{"formula": "rhombohedral Ca2PdBe3", "sg": "R-3m", "xc": "r2SCAN", "E_form [eV atom⁻¹]": 0.0}
{"formula": "monoclinic Cr4F11", "sg": "C2/c", "xc": "r²SCAN+U", "maximum magnetic moment on an individual atom [μ_B]": 2.83, "spontaneous magnetization [T]": 0.00, "ferromagnetic stabilization energy relative to the lowest competing magnetic order [meV per magnetic atom]": -75}
{"formula": "triclinic CsPSO6", "sg": "P1", "xc": "r²SCAN+rVV10", "elastic shear modulus [GPa]": 10, "Young modulus [GPa]": 25}
{"formula": "Pd2Be5B", "sg": "R3m", "xc": "r2SCAN", "magnetic moment per atom [μB per atom]": 0.0}
{"formula": "Tl3MoBr5", "sg": "C2/m", "xc": "r²SCAN+U", "V/N [Å^3/atom]": 36}
{"formula": "NpTc2", "sg": "I41/amd", "xc": "r2SCAN", "density ρ [g/cm3]": 13.22, "energy relative to competing phases [meV/atom]": -17, "crystal binding energy relative to isolated atoms [eV atom⁻¹]": 5.70, "Fermi-level density of states [per eV per atom]": 0.95}
{"formula": "Ba4Ti2O7", "sg": "C2/m", "case": "double counting: fixed, kelvin: 600", "xc": "PBEsol+DMFT at 600 K with a fixed double counting, paramagnetic", "paramagnetic DMFT band gap [eV]": 0.0, "largest long-lived local moment of the paramagnet along a single axis from dynamical mean-field theory [μ_B]": 0.2, "max. local √⟨m_z²⟩ (DMFT) [μ_B]": 1.32}
{"formula": "NaInSn", "sg": "Pnma", "xc": "r2SCAN", "K0 [GPa]": 33}
{"formula": "monoclinic RbSn", "sg": "C2/c", "xc": "mBJ", "calculated offset of the smallest direct gap above Eg from the modified Becke–Johnson (mBJ) potential [eV]": 0.13}
{"formula": "orthorhombic indium tantalate", "sg": "Pnc2", "xc": "r²SCANh", "calculated minimum vertical gap between the valence and conduction bands [eV]": 5.06, "density ρ [g/cm3]": 8.29, "energy relative to competing phases [meV/atom]": 31}
{"formula": "rhombohedral potassium hexafluorobismuthate", "sg": "R-3", "xc": "PBE0", "V/N [Å^3/atom]": 25, "lab value": "KBiF6 (P-4c2): volume = 17.33 Å³/atom (diffraction)"}
{"formula": "BaSnWO6", "sg": "P312", "xc": "PBE0", "V/N [Å^3/atom]": 16}
{"formula": "rhombohedral LaYN2", "sg": "R-3m", "xc": "r2SCAN", "density ρ [g/cm3]": 6.40, "energy relative to competing phases [meV/atom]": 43, "crystal binding energy relative to isolated atoms [eV atom⁻¹]": 6.10}
{"formula": "orthorhombic Y3O4Br", "sg": "Cmcm", "xc": "r²SCAN+rVV10", "magnetic moment per atom [μB per atom]": 0.0}
{"formula": "tetragonal rubidium uranate", "sg": "I4/mmm", "xc": "r²SCAN+U", "calculated E_gap [eV]": 2.5}
{"formula": "tetragonal CaLu4ON4", "sg": "P4/nmm", "xc": "r2SCAN", "V/N [Å^3/atom]": 13}